Within DFT-HSE06, Bi2MnSr [C2] is found to have a calculated largest spacing between adjacent energy levels near the Fermi level of 0.223 eV, a calculated E_gap (HOMO-LUMO) of 0.223 eV and a maximum spin magnetic moment on a single atom of 4.451 μ_B. Measurements on Bi2MnSr (I4/mmm) find an ordered moment of 3.75 μB (single crystal, for Mn, 10 K, single-crystal neutron diffraction).